Relaxed structures from a DFT study of Cd on Zr's site in ZrO2 (P42/nmc)

They can include metastable forms and reference structures, such as a clean host or a free molecule. Learned potentials proposed many of the starting structures, and made any amorphous part.

A periodic cell (1 Cd, 40 O and 19 Zr atoms), relaxed in r2SCAN with forces of up to 0.42 eV/Å left:
60
Lattice="3.6008 7.2017 -5.2272 3.6008 7.2017 5.2272 7.2017 -3.6008 -5.2272" pbc="T T T"
O 9.874 2.531 -8.123
O 8.147 4.517 -7.621
Zr 6.296 4.537 -6.56
Zr 9.84 4.608 -6.449
O 6.374 2.698 -5.597
O 9.8 2.753 -5.563
O 6.09 6.394 -5.475
O 9.89 6.414 -5.468
O 13.759 9.928 -5.515
O 8.034 8.158 -5.069
O 8.107 1.007 -5.038
O 4.576 4.348 -5.05
O 8.06 4.633 -5.029
O 11.735 8.172 -5.025
Zr 4.486 2.564 -3.977
Zr 8.085 2.82 -3.992
Zr 11.733 6.337 -3.958
Zr 8.138 -0.625 -3.874
Zr 4.51 5.99 -3.886
Zr 8.089 6.432 -3.91
Zr 8.127 9.907 -3.917
Zr 11.723 9.913 -3.925
O 4.429 8.082 -3.841
O 6.29 2.659 -2.957
O 2.711 2.642 -2.873
O 9.878 2.743 -2.947
O 6.322 6.14 -2.897
O 9.874 6.185 -2.894
O 9.931 10.041 -2.94
O 6.35 10.088 -2.897
O 6.319 -0.855 -2.833
O 8.244 8.127 -2.516
O 4.531 0.911 -2.42
O 8.118 0.953 -2.385
O 4.479 4.429 -2.381
O 8.054 4.419 -2.396
O 4.463 8.05 -2.359
O 11.651 8.025 -2.423
O 8.133 11.815 -2.383
Zr 2.779 0.91 -1.386
Zr 6.319 0.969 -1.356
Zr 9.835 4.448 -1.423
Zr 2.639 4.512 -1.307
Zr 6.275 4.537 -1.325
Zr 9.921 8.018 -1.307
Cd 6.403 8.057 -1.288
Zr 6.35 11.661 -1.309
O 2.422 2.614 -0.276
O 6.26 2.739 -0.293
O 10.167 6.181 -0.279
O 6.275 9.948 -0.175
O 6.269 6.16 -0.129
O 4.307 4.478 0.225
O 8.215 4.461 0.194
O 8.314 7.984 0.246
O 4.327 8.113 0.313
Zr 8.132 6.213 1.306
Zr 4.531 6.296 1.308
O 6.371 6.316 2.376
O 4.521 8.031 2.988

A periodic cell (1 Cd, 96 O and 47 Zr atoms), relaxed in r2SCAN:
144
Lattice="0 -7.2017 10.4544 7.2017 -10.8025 0 7.2017 10.8025 0" pbc="T T T"
O 8.078 -6.147 0.214
O 8.097 -2.68 0.228
O 4.409 0.884 0.172
O 8.101 0.886 0.249
O 11.77 0.875 0.243
O 8.089 7.899 0.218
O 4.603 -6.372 0.263
O 4.402 -2.655 0.251
O 11.788 -2.672 0.278
O 4.385 4.414 0.262
O 8.104 4.448 0.253
O 8.021 -9.927 1.33
Zr 8.106 -7.824 1.347
Zr 4.498 -4.5 1.268
Zr 11.695 -4.541 1.288
Zr 8.115 -4.405 1.333
Zr 4.506 -0.877 1.312
Zr 8.108 -0.902 1.313
Zr 11.703 -0.914 1.335
Zr 4.517 2.64 1.33
Zr 8.111 2.666 1.318
Zr 11.715 2.677 1.322
Zr 0.904 -1.224 1.353
Zr 8.104 6.17 1.353
O 9.925 -7.953 2.317
O 2.7 -4.553 2.32
O 6.312 -4.527 2.314
O 9.893 -4.509 2.34
O 2.729 -1.102 2.316
O 6.305 -1.002 2.316
O 9.901 -0.919 2.347
O 9.907 2.662 2.332
O 6.316 2.757 2.33
O 6.309 6.276 2.333
O 6.286 -8.075 2.379
O 13.481 -1.003 2.375
O 4.621 0.882 2.736
O 8.052 -9.954 2.804
O 4.478 -6.302 2.864
O 8.091 -6.296 2.876
O 0.894 -2.759 2.885
O 4.521 -2.801 2.884
O 11.678 -2.764 2.881
O 8.119 -2.724 2.865
O 8.081 0.875 2.859
O 11.679 0.868 2.867
O 4.525 4.541 2.887
O 8.119 4.484 2.913
Zr 9.933 -6.371 3.926
Zr 2.72 -6.28 3.946
Zr 6.269 -6.31 3.91
Zr 2.738 -2.664 3.936
Zr 6.304 -2.716 3.905
Zr 9.905 -2.745 3.936
Zr 13.47 -2.723 3.928
Cd 2.773 0.877 3.927
Zr 6.279 0.889 3.929
Zr 9.864 0.889 3.933
Zr 6.298 4.49 3.938
Zr 6.198 -9.922 3.978
O 6.3 -4.513 4.941
O 6.38 -0.921 4.924
O 9.906 -0.923 4.944
O 6.363 2.69 4.946
O 9.912 2.697 4.942
O 6.204 -11.736 4.956
O 6.21 -8.104 4.952
O 9.899 -4.556 4.963
O 2.693 -4.475 4.964
O 13.493 -4.52 4.968
O 9.902 -8.044 5.084
O 2.699 -0.998 5.097
O 4.492 -9.922 5.481
O 7.942 -9.927 5.453
O 4.477 -6.287 5.463
O 8.026 -6.331 5.482
O 11.753 -6.327 5.478
O 0.815 -2.712 5.497
O 4.569 -2.697 5.482
O 8.13 -2.734 5.489
O 11.67 -2.737 5.491
O 4.658 0.877 5.542
O 8.151 0.894 5.499
O 8.119 4.504 5.592
Zr 8.124 -11.707 6.516
Zr 4.515 -8.102 6.504
Zr 8.126 -8.143 6.495
Zr 11.657 -8.131 6.522
Zr 4.512 -4.491 6.505
Zr 8.1 -4.533 6.504
Zr 11.684 -4.531 6.513
Zr 8.091 -0.921 6.514
Zr 11.699 -0.932 6.537
Zr 0.883 -4.475 6.561
Zr 4.466 -0.907 6.55
Zr 8.083 2.677 6.562
O 6.299 -11.739 7.562
O 9.887 -11.728 7.636
O 9.881 -8.153 7.621
O 2.717 -8.083 7.563
O 6.309 -8.136 7.554
O 2.719 -4.553 7.565
O 6.308 -4.499 7.556
O 9.885 -4.502 7.564
O 13.466 -4.548 7.582
O 6.303 -0.91 7.566
O 9.886 -0.901 7.564
O 6.265 2.718 7.577
O 4.554 -6.323 8.03
O 8.102 -13.562 8.103
O 4.484 -9.911 8.087
O 8.1 -9.939 8.083
O 8.104 -6.316 8.091
O 11.635 -6.319 8.071
O 4.481 -2.73 8.1
O 8.095 -2.707 8.107
O 11.701 -2.715 8.098
O 4.491 0.881 8.125
O 8.089 0.916 8.099
O 0.88 -6.328 8.303
Zr 2.691 -9.925 9.145
Zr 6.286 -9.896 9.104
Zr 9.894 -9.905 9.145
Zr 2.785 -6.321 9.063
Zr 6.318 -6.321 9.118
Zr 13.395 -6.326 9.099
Zr 6.288 -2.741 9.117
Zr 9.901 -2.736 9.115
Zr 6.295 -13.507 9.151
Zr 9.867 -6.324 9.153
Zr 2.692 -2.716 9.169
Zr 6.293 0.867 9.155
O 6.495 -15.37 10.192
O 6.207 -11.663 10.151
O 9.97 -11.681 10.206
O 2.447 -8.064 10.171
O 6.278 -8.097 10.17
O 9.918 -8.106 10.21
O 2.426 -4.586 10.169
O 6.272 -4.54 10.177
O 9.931 -4.528 10.181
O 6.198 -0.976 10.166
O 9.995 -0.963 10.158
O 6.505 2.72 10.19

A periodic cell (1 Cd, 40 O and 19 Zr atoms, charge +1, atomic moments summing to 0.9 μB), relaxed in r2SCAN with forces of up to 0.18 eV/Å left:
60
Lattice="3.6008 7.2017 -5.2272 3.6008 7.2017 5.2272 7.2017 -3.6008 -5.2272" pbc="T T T"
O 9.869 2.534 -8.111
O 8.139 4.508 -7.628
Zr 6.305 4.52 -6.566
Zr 9.84 4.619 -6.461
O 6.337 2.712 -5.545
O 9.837 2.778 -5.542
O 6.054 6.364 -5.474
O 13.77 9.967 -5.52
O 9.907 6.408 -5.438
O 4.43 4.303 -5.063
O 8.016 8.141 -5.063
O 8.114 1.021 -5.044
O 8.058 4.632 -5.044
O 11.797 8.165 -5.028
Zr 8.107 2.827 -3.997
Zr 8.134 -0.625 -3.881
Zr 4.561 2.534 -3.937
Zr 4.488 5.976 -3.882
Zr 8.073 6.419 -3.902
Zr 11.7 6.351 -3.922
O 4.431 8.076 -3.851
Zr 8.125 9.892 -3.912
Zr 11.717 9.908 -3.918
O 2.72 2.658 -2.917
O 6.316 2.665 -2.921
O 9.896 2.719 -2.927
O 6.311 6.156 -2.879
O 9.867 6.207 -2.875
O 9.925 10.019 -2.91
O 6.344 10.09 -2.872
O 6.318 -0.862 -2.819
O 8.229 8.128 -2.509
O 4.545 0.916 -2.408
O 8.102 0.961 -2.402
O 4.493 4.427 -2.376
O 8.063 4.427 -2.412
O 11.647 8.027 -2.417
O 4.46 8.05 -2.389
O 8.15 11.828 -2.407
Zr 2.776 0.899 -1.395
Zr 9.829 4.48 -1.419
Zr 6.338 11.77 -1.398
Zr 6.321 0.951 -1.336
Zr 2.654 4.516 -1.306
Zr 6.289 4.515 -1.32
Cd 6.388 8.014 -1.314
Zr 9.913 8.039 -1.302
O 2.408 2.605 -0.288
O 6.269 2.718 -0.262
O 10.151 6.201 -0.262
O 6.268 9.927 -0.203
O 6.271 6.135 -0.118
O 4.301 4.464 0.23
O 8.209 4.457 0.19
O 8.281 7.982 0.234
O 4.426 8.143 0.248
Zr 8.139 6.209 1.304
Zr 4.565 6.288 1.289
O 6.377 6.325 2.381
O 4.514 8.056 2.956

A periodic cell (1 Cd, 96 O and 47 Zr atoms, charge +1, atomic moments summing to 0.9 μB), relaxed in r2SCAN:
144
Lattice="0 -7.2017 10.4544 7.2017 -10.8025 0 7.2017 10.8025 0" pbc="T T T"
O 8.094 -6.144 0.208
O 8.105 -2.681 0.215
O 4.42 0.886 0.185
O 8.107 0.889 0.243
O 11.779 0.883 0.237
O 8.093 7.903 0.221
O 4.608 -6.366 0.259
O 11.808 -2.662 0.269
O 4.4 -2.647 0.254
O 4.388 4.418 0.262
O 8.104 4.451 0.252
O 8.028 -9.923 1.329
Zr 8.109 -7.821 1.346
Zr 4.508 -4.497 1.267
Zr 11.718 -4.528 1.278
Zr 8.111 -4.402 1.324
Zr 4.517 -0.879 1.321
Zr 8.113 -0.901 1.298
Zr 11.722 -0.906 1.323
Zr 4.524 2.645 1.33
Zr 8.122 2.663 1.311
Zr 11.718 2.68 1.317
Zr 0.909 -1.221 1.359
Zr 8.122 6.172 1.351
O 9.929 -7.944 2.338
O 9.899 -4.557 2.337
O 2.708 -4.547 2.337
O 6.315 -4.509 2.317
O 2.735 -1.062 2.341
O 6.315 -0.984 2.322
O 9.913 -0.913 2.326
O 6.326 2.741 2.338
O 9.915 2.669 2.337
O 6.331 6.298 2.337
O 6.286 -8.069 2.38
O 13.487 -0.995 2.389
O 8.059 -9.93 2.8
O 4.615 0.897 2.754
O 4.489 -6.295 2.862
O 8.08 -6.287 2.861
O 4.529 -2.78 2.883
O 11.681 -2.772 2.873
O 0.91 -2.749 2.891
O 8.134 -2.722 2.855
O 8.093 0.878 2.858
O 11.691 0.875 2.866
O 8.127 4.483 2.914
O 4.557 4.551 2.87
Zr 2.732 -6.28 3.949
Zr 6.269 -6.317 3.904
Zr 9.945 -6.278 3.857
Zr 2.751 -2.692 3.926
Zr 6.32 -2.718 3.914
Zr 9.915 -2.701 3.928
Zr 13.474 -2.732 3.939
Cd 2.77 0.823 3.925
Zr 6.293 0.884 3.929
Zr 9.874 0.901 3.924
Zr 6.318 4.476 3.925
Zr 6.207 -9.92 3.973
O 6.35 -4.533 4.944
O 6.398 -0.914 4.926
O 9.919 -0.904 4.945
O 6.256 -11.719 4.965
O 6.264 -8.101 4.969
O 9.931 -8.065 5.019
O 13.438 -4.558 4.967
O 2.715 -4.482 4.982
O 9.911 -4.504 4.953
O 6.324 2.693 4.97
O 9.927 2.7 4.952
O 2.699 -1.056 5.114
O 8.028 -9.924 5.423
O 4.517 -9.913 5.48
O 11.64 -6.356 5.475
O 4.502 -6.295 5.46
O 8.129 -6.336 5.472
O 0.782 -2.749 5.505
O 4.613 -2.718 5.482
O 8.13 -2.716 5.486
O 11.701 -2.717 5.489
O 4.638 0.847 5.527
O 8.152 0.909 5.495
O 8.122 4.5 5.58
Zr 8.131 -11.734 6.507
Zr 11.728 -8.169 6.529
Zr 4.519 -8.103 6.511
Zr 8.098 -8.143 6.499
Zr 4.524 -4.501 6.517
Zr 8.115 -4.524 6.495
Zr 11.688 -4.527 6.505
Zr 8.097 -0.911 6.521
Zr 11.713 -0.921 6.542
Zr 0.897 -4.497 6.585
Zr 4.473 -0.934 6.553
Zr 8.113 2.677 6.561
O 9.899 -8.141 7.541
O 6.313 -11.742 7.571
O 9.897 -11.721 7.637
O 2.726 -8.076 7.572
O 6.312 -8.135 7.559
O 2.734 -4.549 7.582
O 6.324 -4.5 7.558
O 9.896 -4.511 7.562
O 13.473 -4.54 7.582
O 6.31 -0.908 7.569
O 9.901 -0.899 7.567
O 6.299 2.718 7.588
O 4.56 -6.32 8.039
O 8.113 -13.557 8.097
O 4.492 -9.909 8.091
O 8.104 -9.927 8.064
O 8.104 -6.326 8.084
O 11.663 -6.324 8.069
O 4.49 -2.729 8.098
O 8.107 -2.703 8.102
O 11.704 -2.721 8.091
O 4.51 0.895 8.116
O 8.104 0.919 8.097
O 0.894 -6.304 8.299
Zr 6.303 -13.502 9.144
Zr 2.7 -9.923 9.15
Zr 6.3 -9.894 9.105
Zr 9.899 -9.91 9.126
Zr 2.795 -6.319 9.077
Zr 6.33 -6.315 9.126
Zr 9.881 -6.312 9.129
Zr 13.411 -6.317 9.106
Zr 6.304 -2.741 9.114
Zr 9.909 -2.733 9.117
Zr 2.701 -2.711 9.178
Zr 6.309 0.868 9.161
O 6.509 -15.363 10.196
O 6.214 -11.66 10.158
O 9.987 -11.667 10.199
O 2.451 -8.062 10.182
O 6.285 -8.098 10.175
O 9.926 -8.103 10.168
O 2.446 -4.584 10.191
O 6.276 -4.534 10.182
O 9.933 -4.527 10.18
O 6.199 -0.974 10.166
O 9.994 -0.959 10.166
O 6.513 2.727 10.203

A periodic cell (1 Cd, 40 O and 19 Zr atoms, charge +1, atomic moments summing to 0.9 μB), relaxed in r2SCAN with forces of up to 0.37 eV/Å left:
60
Lattice="3.6008 7.2017 -5.2272 3.6008 7.2017 5.2272 7.2017 -3.6008 -5.2272" pbc="T T T"
O 9.912 2.644 -8.134
O 8.124 4.457 -7.623
Zr 9.953 4.482 -6.557
Zr 6.286 4.533 -6.507
O 6.008 2.602 -5.524
O 9.836 2.697 -5.521
O 9.823 6.265 -5.521
O 13.538 9.885 -5.533
O 6.277 6.385 -5.443
O 8.111 8.126 -5.074
O 8.035 0.911 -5.038
O 7.943 4.461 -4.997
O 4.559 4.644 -5.034
O 11.695 8.01 -5.043
Zr 8.146 6.331 -3.973
Zr 4.461 6.468 -3.977
Zr 11.734 9.774 -3.963
Zr 8.144 -0.826 -3.877
Zr 8.133 2.698 -3.919
Zr 4.529 2.992 -3.885
Zr 11.789 6.203 -3.94
Zr 8.112 9.899 -3.949
O 4.438 0.89 -3.8
O 6.315 -0.867 -2.881
O 6.333 2.694 -2.864
O 9.916 2.737 -2.908
O 6.297 6.303 -2.886
O 9.965 6.262 -2.922
O 9.942 9.884 -2.903
O 6.319 10.017 -2.907
O 2.721 2.723 -2.803
O 4.428 8.12 -2.513
O 8.191 8.088 -2.486
O 8.147 0.921 -2.391
O 4.543 4.521 -2.382
O 8.088 4.553 -2.411
O 11.744 8.09 -2.424
O 8.129 11.681 -2.396
O 4.488 0.886 -2.319
Zr 9.864 4.527 -1.359
Zr 9.984 8.104 -1.414
Zr 2.602 0.949 -1.267
Zr 6.407 0.882 -1.298
Zr 2.726 4.511 -1.305
Zr 6.342 4.503 -1.275
Cd 6.322 8.065 -1.344
Zr 6.375 11.652 -1.333
O 6.317 2.679 -0.268
O 9.569 6.404 -0.325
O 2.688 2.726 -0.227
O 6.463 9.918 -0.154
O 6.435 6.213 -0.107
O 0.801 1.034 0.148
O 8.165 4.339 0.176
O 4.495 4.514 0.214
O 4.419 8.064 0.235
Zr 8.085 5.99 1.341
Zr 4.569 6.289 1.308
O 6.303 6.234 2.461
O 4.518 8.094 2.82

A periodic cell (1 Cd, 40 O and 19 Zr atoms, charge +1, net moment 1 μB), relaxed in HSE06 with forces of up to 0.14 eV/Å left:
60
Lattice="3.6008 7.2017 -5.2272 3.6008 7.2017 5.2272 7.2017 -3.6008 -5.2272" pbc="T T T"
O 9.862 2.509 -8.128
O 8.147 4.517 -7.614
Zr 6.32 4.522 -6.583
Zr 9.849 4.626 -6.45
O 6.332 2.731 -5.537
O 9.847 2.787 -5.548
O 6.031 6.335 -5.505
O 13.776 9.975 -5.54
O 9.906 6.407 -5.442
O 8.12 1.03 -5.028
O 8.072 4.632 -5.034
O 7.994 8.132 -5.046
O 11.754 8.179 -5.011
Zr 8.112 2.831 -3.999
Zr 8.141 -0.625 -3.887
Zr 4.574 2.523 -3.907
Zr 4.474 5.96 -3.898
Zr 11.708 6.349 -3.906
Zr 8.079 6.417 -3.9
Zr 8.12 9.897 -3.916
Zr 11.707 9.9 -3.919
O 4.434 8.066 -3.822
O 2.725 2.636 -2.92
O 6.324 2.674 -2.918
O 9.896 2.699 -2.932
O 6.312 6.106 -2.922
O 9.868 6.205 -2.883
O 9.921 10.02 -2.909
O 6.352 10.114 -2.913
O 6.325 -0.857 -2.821
O 8.232 8.122 -2.499
O 4.554 0.931 -2.382
O 8.101 0.952 -2.394
O 4.488 4.428 -2.371
O 8.077 4.417 -2.395
O 4.458 8.043 -2.391
O 11.641 8.023 -2.393
O 8.169 11.84 -2.405
Zr 2.772 0.896 -1.4
Zr 9.838 4.495 -1.415
Zr 6.351 11.807 -1.426
Zr 6.335 0.947 -1.324
Zr 2.648 4.517 -1.303
Zr 6.289 4.505 -1.335
Cd 6.395 7.996 -1.313
Zr 9.91 8.053 -1.292
O 2.395 2.605 -0.307
O 6.251 2.722 -0.269
O 10.144 6.21 -0.272
O 6.263 9.971 -0.234
O 6.272 6.124 -0.134
O 4.294 4.471 0.233
O 8.216 4.453 0.206
O 7.942 11.469 0.177
O 8.301 7.983 0.263
O 4.441 8.156 0.274
Zr 8.155 6.203 1.304
Zr 4.57 6.294 1.278
O 6.391 6.347 2.358
O 4.511 8.06 2.968

A periodic cell (1 Cd, 40 O and 19 Zr atoms), relaxed in HSE06 with forces of up to 0.29 eV/Å left:
60
Lattice="3.6008 7.2017 -5.2272 3.6008 7.2017 5.2272 7.2017 -3.6008 -5.2272" pbc="T T T"
O 9.872 2.511 -8.14
O 8.148 4.525 -7.608
Zr 6.295 4.532 -6.561
Zr 9.829 4.613 -6.437
O 6.38 2.698 -5.613
O 9.789 2.759 -5.579
O 6.091 6.39 -5.487
O 9.888 6.417 -5.477
O 13.758 9.919 -5.53
O 8.028 8.16 -5.053
O 8.111 1.01 -5.025
O 4.58 4.345 -5.036
O 8.061 4.635 -5.019
O 11.728 8.171 -5.014
Zr 4.486 2.563 -3.969
Zr 8.088 2.825 -3.995
Zr 11.733 6.339 -3.96
Zr 8.14 -0.622 -3.879
Zr 4.513 5.986 -3.888
Zr 8.097 6.434 -3.908
Zr 8.127 9.914 -3.92
Zr 11.725 9.912 -3.925
O 4.426 8.08 -3.822
O 6.293 2.651 -2.974
O 9.88 2.752 -2.962
O 9.93 10.057 -2.961
O 2.708 2.638 -2.882
O 6.328 6.127 -2.91
O 9.878 6.182 -2.901
O 6.352 10.095 -2.909
O 6.321 -0.848 -2.84
O 8.258 8.123 -2.509
O 4.531 0.922 -2.41
O 8.123 0.936 -2.378
O 4.478 4.446 -2.372
O 8.057 4.406 -2.386
O 4.449 8.044 -2.38
O 11.649 8.024 -2.408
O 8.132 11.812 -2.369
Zr 2.781 0.911 -1.386
Zr 6.322 0.967 -1.365
Zr 9.836 4.444 -1.427
Zr 2.636 4.519 -1.306
Zr 6.279 4.539 -1.332
Zr 9.924 8.016 -1.301
Cd 6.404 8.057 -1.284
Zr 6.35 11.653 -1.306
O 2.416 2.618 -0.289
O 6.255 2.739 -0.314
O 10.158 6.184 -0.288
O 6.276 9.954 -0.176
O 6.269 6.15 -0.131
O 4.298 4.485 0.238
O 8.221 4.462 0.21
O 8.32 7.987 0.261
O 4.319 8.115 0.333
Zr 8.134 6.215 1.313
Zr 4.532 6.295 1.313
O 6.37 6.318 2.369
O 4.523 8.026 3.008

A periodic cell (1 Cd, 40 O and 19 Zr atoms), relaxed in DD-RSH-CAM with forces of up to 0.13 eV/Å left:
60
Lattice="3.6008 7.2017 -5.2272 3.6008 7.2017 5.2272 7.2017 -3.6008 -5.2272" pbc="T T T"
O 9.864 2.493 -8.158
O 8.156 4.535 -7.596
Zr 6.297 4.536 -6.559
Zr 9.829 4.622 -6.43
O 6.388 2.697 -5.634
O 9.781 2.764 -5.597
O 6.092 6.391 -5.493
O 9.884 6.425 -5.485
O 13.754 9.912 -5.541
O 8.113 1.008 -5.01
O 4.59 4.34 -5.022
O 8.073 4.64 -5.009
O 8.02 8.164 -5.041
O 11.716 8.17 -5.004
Zr 4.483 2.556 -3.967
Zr 8.093 2.832 -4.002
Zr 11.733 6.34 -3.956
Zr 8.145 -0.623 -3.873
Zr 4.515 5.982 -3.884
Zr 8.103 6.442 -3.908
Zr 8.13 9.919 -3.924
Zr 11.724 9.91 -3.931
O 4.422 8.078 -3.806
O 6.296 2.646 -2.993
O 9.883 2.759 -2.979
O 9.932 10.076 -2.981
O 6.318 -0.835 -2.852
O 2.706 2.63 -2.89
O 6.336 6.128 -2.912
O 9.878 6.17 -2.913
O 6.36 10.087 -2.91
O 8.263 8.12 -2.501
O 4.531 0.928 -2.4
O 8.128 0.928 -2.366
O 8.055 4.397 -2.374
O 4.479 4.451 -2.36
O 4.436 8.037 -2.387
O 11.641 8.021 -2.396
O 8.134 11.814 -2.358
Zr 2.783 0.912 -1.385
Zr 6.324 0.972 -1.374
Zr 9.834 4.439 -1.43
Zr 2.63 4.523 -1.306
Zr 6.279 4.541 -1.34
Zr 9.923 8.01 -1.291
Cd 6.395 8.056 -1.286
Zr 6.354 11.649 -1.308
O 2.413 2.616 -0.294
O 6.246 2.743 -0.334
O 10.155 6.183 -0.294
O 6.273 9.958 -0.182
O 6.271 6.144 -0.138
O 8.23 4.458 0.223
O 4.286 4.49 0.254
O 8.306 7.987 0.263
O 4.326 8.116 0.342
Zr 8.136 6.21 1.313
Zr 4.539 6.298 1.319
O 6.374 6.324 2.361
O 4.524 8.019 3.029

A periodic cell (40 O and 20 Zr atoms), relaxed in DD-RSH-CAM with forces of up to 0.15 eV/Å left:
60
Lattice="3.6008 7.2017 -5.2272 3.6008 7.2017 5.2272 7.2017 -3.6008 -5.2272" pbc="T T T"
O 9.909 2.685 -8.135
O 8.107 4.482 -7.542
Zr 6.308 4.498 -6.531
Zr 9.912 4.503 -6.531
O 6.294 2.698 -5.523
O 9.853 2.701 -5.525
O 6.264 6.301 -5.523
O 9.876 6.305 -5.523
O 13.49 9.899 -5.523
O 8.074 0.891 -4.926
O 4.48 4.491 -4.923
O 8.068 4.507 -4.926
O 8.066 8.1 -4.927
O 11.678 8.105 -4.929
Zr 8.112 -0.904 -3.913
Zr 4.506 2.695 -3.905
Zr 8.112 2.701 -3.926
Zr 4.506 6.303 -3.93
Zr 8.105 6.304 -3.91
Zr 11.708 6.303 -3.927
Zr 8.107 9.914 -3.925
Zr 11.711 9.898 -3.909
O 6.303 -0.911 -2.911
O 2.697 2.685 -2.905
O 6.309 2.678 -2.911
O 9.904 2.694 -2.908
O 6.294 6.288 -2.908
O 9.909 6.281 -2.912
O 6.31 9.89 -2.906
O 9.9 9.885 -2.91
O 4.503 0.896 -2.311
O 8.11 0.885 -2.315
O 4.5 4.465 -2.311
O 8.103 4.493 -2.312
O 4.506 8.094 -2.313
O 8.104 8.072 -2.31
O 11.705 8.092 -2.316
O 8.105 11.691 -2.31
Zr 2.71 0.903 -1.3
Zr 6.315 0.903 -1.311
Zr 2.705 4.501 -1.303
Zr 6.305 4.501 -1.31
Zr 9.909 4.496 -1.308
Zr 6.313 8.101 -1.303
Zr 9.91 8.1 -1.303
Zr 6.308 11.695 -1.301
O 2.676 2.702 -0.292
O 6.265 2.699 -0.298
O 6.284 6.3 -0.296
O 9.873 6.294 -0.297
O 6.273 9.896 -0.29
O 0.875 0.903 0.296
O 4.471 4.509 0.301
O 8.075 4.492 0.299
O 4.462 8.095 0.3
O 8.081 8.102 0.302
Zr 4.511 6.307 1.321
Zr 8.111 6.298 1.305
O 6.311 6.286 2.321
O 4.507 8.076 2.912

A periodic cell (1 Cd, 40 O and 19 Zr atoms, charge +1, net moment 1 μB), relaxed in HSE06 with forces of up to 0.11 eV/Å left:
60
Lattice="3.6008 7.2017 -5.2272 3.6008 7.2017 5.2272 7.2017 -3.6008 -5.2272" pbc="T T T"
O 9.879 2.482 -8.14
O 8.17 4.52 -7.624
Zr 6.378 4.526 -6.588
Zr 9.869 4.649 -6.42
O 9.763 2.775 -5.581
O 6.332 2.755 -5.504
O 6.006 6.317 -5.533
O 13.769 9.977 -5.536
O 9.876 6.428 -5.421
O 8.083 1.023 -5.006
O 8.071 4.65 -5.032
O 7.941 8.142 -5.02
O 11.666 8.204 -4.974
Zr 8.146 2.841 -4.001
Zr 8.164 -0.637 -3.885
Zr 4.643 2.538 -3.871
Zr 4.471 5.938 -3.927
Zr 11.67 6.341 -3.904
Zr 8.079 6.434 -3.887
Zr 8.167 9.901 -3.917
Zr 11.729 9.913 -3.908
O 4.44 8.053 -3.803
O 2.729 2.555 -3.052
O 6.382 10.123 -2.951
O 6.378 2.679 -2.878
O 9.917 2.685 -2.946
O 6.298 6.091 -2.937
O 9.853 6.207 -2.86
O 9.959 9.983 -2.869
O 6.35 -0.861 -2.799
O 8.24 8.133 -2.49
O 8.132 0.932 -2.37
O 4.598 0.953 -2.356
O 4.488 4.373 -2.387
O 8.091 4.423 -2.395
O 4.471 8.036 -2.376
O 11.662 7.98 -2.369
O 8.22 11.836 -2.413
Zr 2.789 0.894 -1.421
Zr 9.843 4.504 -1.41
Zr 6.413 11.813 -1.448
Zr 6.39 0.97 -1.304
Zr 2.651 4.536 -1.288
Zr 6.293 4.514 -1.345
Cd 6.416 8.002 -1.303
Zr 9.922 8.076 -1.288
O 2.355 2.614 -0.371
O 6.057 9.964 -0.351
O 6.209 2.749 -0.248
O 6.255 6.138 -0.154
O 10.097 6.215 -0.24
O 4.268 4.486 0.24
O 8.203 4.457 0.202
O 7.872 11.428 0.17
O 8.287 8.013 0.261
O 4.325 8.123 0.299
Zr 8.212 6.216 1.292
Zr 4.607 6.3 1.287
O 6.429 6.373 2.34
O 4.509 8.055 2.979

A periodic cell (1 Cd, 40 O and 19 Zr atoms, charge +1, net moment 1 μB), relaxed in HSE06 with forces of up to 0.21 eV/Å left:
60
Lattice="3.6008 7.2017 -5.2272 3.6008 7.2017 5.2272 7.2017 -3.6008 -5.2272" pbc="T T T"
O 9.83 2.751 -8.055
O 10.137 6.136 -8.018
O 8.028 4.775 -7.53
Zr 6.309 4.439 -6.426
Zr 9.794 4.556 -6.414
O 6.347 6.315 -5.579
O 6.384 2.675 -5.446
O 9.856 2.701 -5.448
O 9.766 6.372 -5.435
O 13.584 9.847 -5.449
O 4.599 4.463 -4.962
O 8.054 8.19 -4.969
O 8.124 0.929 -4.925
O 8.103 4.497 -4.903
O 11.59 8.125 -4.933
Zr 4.838 -0.926 -3.94
Zr 8.276 -0.821 -3.94
Zr 4.383 2.679 -3.944
Zr 4.453 6.293 -3.938
Zr 11.713 6.323 -3.922
Zr 8.111 6.367 -3.883
Zr 11.706 9.907 -3.922
Zr 8.2 9.954 -3.913
Zr 7.971 2.713 -3.843
O 6.24 6.239 -2.886
O 6.414 10.101 -2.877
O 2.672 2.591 -2.797
O 6.169 2.669 -2.809
O 9.771 2.715 -2.811
O 9.938 6.093 -2.85
O 9.952 10.018 -2.819
O 8.28 8.07 -2.478
O 4.396 4.5 -2.394
O 4.437 8.063 -2.383
O 4.473 0.626 -2.332
O 8.071 0.931 -2.304
O 8.017 4.442 -2.29
O 11.681 8.051 -2.345
O 8.192 11.941 -2.345
Zr 6.178 4.446 -1.396
Zr 6.282 0.927 -1.254
Zr 2.65 4.536 -1.291
Zr 9.884 4.453 -1.316
Zr 9.895 8.085 -1.279
Cd 6.406 8.194 -1.305
Zr 6.349 11.711 -1.316
Zr 2.704 0.974 -1.219
O 6.285 2.747 -0.225
O 2.67 2.754 -0.231
O 6.358 6.258 -0.226
O 9.976 6.285 -0.238
O 6.28 10.03 -0.119
O 4.462 4.526 0.208
O 0.967 0.92 0.31
O 8.293 4.464 0.29
O 8.293 8.109 0.308
O 4.289 8.152 0.295
O 6.336 6.234 1.204
Zr 4.228 6.343 1.277
O 4.595 7.795 2.922
